B20 cobalt monogermanide, (001) face, 13.9 Å slab / revTPSS (remark: doubtful: it includes the strain energy of another functional's geometry) / surface energy 1.78 J/m²
orthorhombic ordered Hf0.5Ti0.5Si2 (F222, orthorhombic), (110) face, 4.2 Å slab / PBEsol / work function 3.66 eV
cubic caesium bismuthide (Fm-3m, cubic) / PBE / volume 53.9 Å³ per atom
wurtzite zinc(II) sulfide (P6_3mc, hexagonal), (11-20) face, 5.8 Å slab / r2SCAN+rVV10 / calculated band gap 3.27 eV [experimental value: bulk ZnS (2H, P63mc): band gap = 3.91 eV (2 K, gap at Gamma)]
hexagonal TiLa3O6 (P-62m, hexagonal) / LAK / net magnetic moment 0.07 μB per atom
tetragonal Ti2HfN3 (I4/mmm, tetragonal) / PET-MAD-S 1.6 (machine-learned potential) / shear modulus (Hill average) 146.8 GPa / Young's modulus (Hill average) 365.6 GPa / elastic constant C11 443.1 GPa / elastic constant C12 206.8 GPa / elastic constant C13 96.35 GPa / elastic constant C33 472.7 GPa
BiSbS2Te (Cm) / PET-MAD-S 1.6+D3(BJ) (machine-learned potential) / volume 27.7 Å³ per atom
tetragonal ordered Al0.2Sc0.8N (I4/m, tetragonal), (100) face, 3.5 Å slab / r2SCAN / surface energy 1.79 J/m²
cubic ruthenium metal (Fm-3m, cubic), point defect Co_Ru, 1-in-27 replacement / PBEsol / substitution energy 0.27 eV
Janus PtSSe, two-dimensional structure, 1 ML / PBE+D3(BJ) / cleavage energy 0.64 J/m²
tetragonal bismuth orthotantalate (I4_1/amd, tetragonal), (110) face, 10.5 Å slab / HSE06@PBE / calculated band gap 4.47 eV [experimental value: bulk BiTaO4 (P-1): band gap = 2.77 eV (powder, UV-visible diffuse reflectance)]
trigonal ZnMg2O3 (P-3m1, trigonal), (10-10) face, 10.4 Å slab / PW91 (remark: doubtful: it includes the strain energy of another functional's geometry) / surface energy 2.49 J/m²
trigonal palladium ditelluride (P-3m1, trigonal), (11-20) face, 4.0 Å slab / PBEsol / work function 4.18 eV
monoclinic ordered PtGe0.5Si0.5 (P2_1/m, monoclinic), (010) face, 5.5 Å slab / BLYP / work function 4.33 eV
orthorhombic Re2YSiC (Cmcm, orthorhombic) / MS2 (remark: doubtful: it includes the strain energy of another functional's geometry) / formation energy -0.37 eV per atom
tetragonal PbSn2Sr (P4/mmm, tetragonal) / WC / volume 29.1 Å³ per atom
InTe (Fm-3m) / LDA / density of states within about 0.2 eV of the Fermi level 0.438 states/eV per atom
trigonal Cu9Au2Pt (P-3m1, trigonal), (0001) face, 12.8 Å slab / PBEsol (remark: doubtful) / density of states within about 0.2 eV of the Fermi level 0.283 states/eV per atom
rhombohedral SnCdMgSiO6 (R3, rhombohedral) / HSE06@PBE / calculated widest gap near the Fermi level 4.164 eV / calculated gap between filled and empty levels 4.164 eV
α-vanadia (Pmmn, orthorhombic) / LDA / calculated widest gap near the Fermi level 1.669 eV / calculated gap between filled and empty levels 1.669 eV [experimental value: band gap = 2.23 eV]
hexagonal AlInO3 (P6_3/mmc, hexagonal), neutral point defect v_O (3-fold site), 30-atom supercell, referenced to the pure elements / PBEsol / formation energy 6.23 eV
trigonal ZrCe2S6 (P-3m1, trigonal), neutral point defect v_Zr, 36-atom supercell / PBEsol / calculated widest gap near the Fermi level 0.858 eV / calculated gap between filled and empty levels 0.000 eV
4H-carborundum (P6_3mc, hexagonal), (10-10) face, d_slab = 5.4 Å, hydrogen termination / PBE / distance between the film's outermost nuclei other than H 4.448 Å / shortest distance between two atoms other than H 1.886 Å
zirconium oxide, thin film exposing the (101) face, ~15 Å thick, outermost O replaced by S / PBEsol / ionization potential 7.08 eV
orthorhombic MoWC (Pnc2, orthorhombic) / PBEsol / formation energy -0.15 eV per atom
monoclinic Nb5Se2S2 (C2/m, monoclinic), (001) face, 13.8 Å slab / WC / density of states within about 0.2 eV of the Fermi level 0.591 states/eV per atom
wolframite-type scandium orthotantalate (P2/c, monoclinic), (001) face, 10.3 Å slab / PBE / calculated smallest direct gap 3.291 eV
rhombohedral CoTiGe2Si2 (R3m, rhombohedral) / optB88-vdW / density of states within about 0.4 eV of the Fermi level 0.408 states/eV per atom
Hf2RuNi (P4/mmm), (110) surface, 6.8 Å film / PBE / density of states within about 0.2 eV of the Fermi level 0.760 states/eV per atom
GaAl5Sb5As (Pm) / PBE / hole mass (harmonic mean over directions) 0.160 m_e
rhombohedral Bi2Pt2LaLu (R3m, rhombohedral), point defect Pb_Bi (4-fold site), doped with 25% lead / PBE / lattice constant a 4.793 Å / lattice constant c 24.02 Å / mean distance from the doped site to its 4 nearest neighbours 2.893 Å / change in volume per atom 0.205 %
2H delafossite silver aluminum oxide, (11-20) face, 5.8 Å slab / PBEsol / ionization potential 5.36 eV